We ran DFT-r2SCAN on InGa2AlO6 (indium gallium aluminum oxide) (space group Pna2_1, #33) and found that its B0 is 186 GPa.
When inverse spinel NiGa2O4 (space group Imma, #74) is calculated with DFT-HSE06, the theoretical electronic band gap is 3.07 eV. Experiment gives NiGa2O4 (alloy, Fd-3m) a band gap of 3.8 eV (film, spectroscopic ellipsometry).
We ran r2SCAN+rVV10 on ScSbO4 (space group P2/c, #13) and found that its ρ_calc is 5.52 g cm⁻³, its energy relative to competing phases is -85 meV atom⁻¹ and its E_coh is 5.69 eV atom⁻¹.
We ran optB86b-vdW on HfBi intermetallic (space group P4/nmm, #129) and found that its ρ_calc is 12.58 g cm⁻³, its energy relative to competing phases is 24 meV atom⁻¹ and its DOS at EF is 0.60 per eV per atom.
We ran r2SCAN+rVV10 on Ba2Y9B12 (barium yttrium boride) (space group P321, #150) and found that its formation energy from the elements is -0.41 eV atom⁻¹.
When the (023) surface of V3Be2Si (vanadium beryllium silicide) (space group Cmcm, #63) is calculated with DFT-r2SCAN, the specific surface energy is 3.05 J/m2.
We ran DFT-r2SCAN on KMnW2O8 (potassium manganese tungsten oxide) (space group P-1, #2) and found that its B0 is 80 GPa.
When CsHf6Si10Te2 (space group P-4m2, #115) is calculated with DFT-r2SCAN, the net spin moment is 0.00 Bohr magnetons per atom.
When Li2H4SeO6 (space group C2/m, #12) is calculated with DFT-HSE06, the theoretical smallest valence-to-conduction band separation at the same k-point is 4.96 eV.
When Sc7IrMo8O32 (scandium iridium molybdenum oxide) (space group P1, #1) is calculated with r2SCAN+U, the formation energy from the elements is -2.63 eV atom⁻¹.
We ran DFT-HSE06 on ZnSBr2 (space group C2) and found that its theoretical smallest valence-to-conduction band separation at the same k-point is 3.74 eV.
We ran DFT-r2SCAN on Mo3CrC4 (molybdenum chromium carbide) (space group P-6m2, #187) and found that its shear modulus is 245 GPa and its Young's modulus is 597 GPa.
When Na2Li2Ru7Ga2Al6 (space group Cmcm, #63) is calculated with DFT-HSE06, the theoretical electronic band gap is 0.00 eV.
We ran DFT-r2SCAN on Ti6Sn2O (titanium tin oxide) (space group P-3m1, #164) (remark: the magnetic order is undecided) and found that its site magnetic moment (max.) is 0.22 μ_B, its saturation magnetic polarisation Js is 0.00 T, its absolute value of the spin polarization at EF is 0.00 % and its magnetic energy difference ΔE = E_other − EFM (lowest-energy other order) is -2 meV per magnetic atom.
When W2NiRh2Ir3 intermetallic (space group Amm2, #38) is calculated with DFT-r2SCAN, the volume is 13.9 Å³ per atom.
We ran DFT-r2SCAN on the (100) surface of Hf7AgGa2 intermetallic (space group P4/mmm, #123) and found that its specific surface energy is 1.87 J/m2.
We ran DFT-HSE06 on K3Bi2V3O12 (potassium bismuth vanadium oxide) (space group C2/c, #15) and found that its theoretical electronic band gap is 4.15 eV.
When Ni6IrCu (space group Fm-3m) is calculated with DFT-r2SCAN, the site magnetic moment (max.) is 0.76 μ_B, the saturation magnetic polarisation Js is 0.64 T, the absolute value of the spin polarization at EF is 63 % and the magnetic energy difference ΔE = E_other − EFM (lowest-energy other order) is 29 meV per magnetic atom.
When Er6AuAl5O18 (erbium gold aluminum oxide) (space group P2_1, #4) is calculated with r2SCAN0 (remark: 4f moments left out), the site magnetic moment (max.) is 0.95 μ_B and the saturation magnetic polarisation Js is 0.08 T.
We ran r2SCAN+rVV10 on a neutral missing bismuth atom in Bi3SbTe6 (space group P2_1/m, #11) and found that its net moment change per monovacancy (ΔM_vac) is 0.00 μ_B.
We ran r2SCAN+U on Mn2ScTaO6 (manganese scandium tantalum oxide) (space group R3, #146) and found that its net spin moment is 0.00 Bohr magnetons per atom.
We ran DFT-r2SCAN on Ag2Hg2SiTeSe2S2 (space group C2) and found that its net spin moment is 0.00 Bohr magnetons per atom.
We ran DFT-r2SCAN on La5Ir2O12 (lanthanum iridium oxide) (space group C2/m, #12) and found that its volume is 15.4 Å³ per atom.
When CsRb3Lu4Hf4O16 (space group C2/m) is calculated with DFT-r2SCAN, the ρ_calc is 6.55 g cm⁻³, the energy relative to competing phases is 89 meV atom⁻¹ and the E_coh is 6.53 eV atom⁻¹.
When Bi4Hf3S12 (space group C2/m) is calculated with HSE06+D3, the theoretical electronic band gap is 1.56 eV.
We ran r2SCAN+rVV10 on K3VSe4 (potassium vanadium selenide) (space group Pnma, #62) and found that its ρ_calc is 3.34 g cm⁻³, its energy relative to competing phases is -59 meV atom⁻¹ and its E_coh is 3.57 eV atom⁻¹.
We ran DFT-r2SCAN on the (111) surface of Mg11V10O21 (magnesium vanadium oxide) (space group Cm, #8) (remark: may be polar) and found that its specific surface energy is 1.99 J/m2.
When Sc2S3 (space group P21/m) is calculated with r2SCAN+rVV10 (remark: with most of the surface rearranged), the mean surface energy of the equilibrium morphology is 0.35 J/m2, the area fraction of the dominant facet family in the Wulff shape is 72 %, the ECS flatness is 4.87, the elongation of the equilibrium crystal shape is 1.02, the Wulff shape sphericity Ψ is 0.61 and the nanoparticle formation energy (size 5 nm) is -2.081 eV atom⁻¹.
When HfGe2 (hafnium germanide) (space group Pmmn, #59) is calculated with DFT-r2SCAN, the shear modulus is 63 GPa and the Young's modulus is 160 GPa.
When NaMg3AlTe5 (sodium magnesium aluminum telluride) (space group P2_13, #198) is calculated with r2SCAN+rVV10, the mean surface energy of the equilibrium morphology is 0.39 J/m2, the area fraction of the dominant facet family in the Wulff shape is 98 %, the ECS flatness is 1, the elongation of the equilibrium crystal shape is 1, the Wulff shape sphericity Ψ is 0.91 and the nanoparticle formation energy (size 5 nm) is -0.811 eV atom⁻¹.
We ran DFT-HSE06 on Cu2SiSe3 (space group Imm2, #44) and found that its theoretical electronic band gap is 0.62 eV.
When the (310) surface of PdS2O7 (space group Cmcm, #63) is calculated with r2SCAN+rVV10, the specific surface energy is 0.18 J/m2.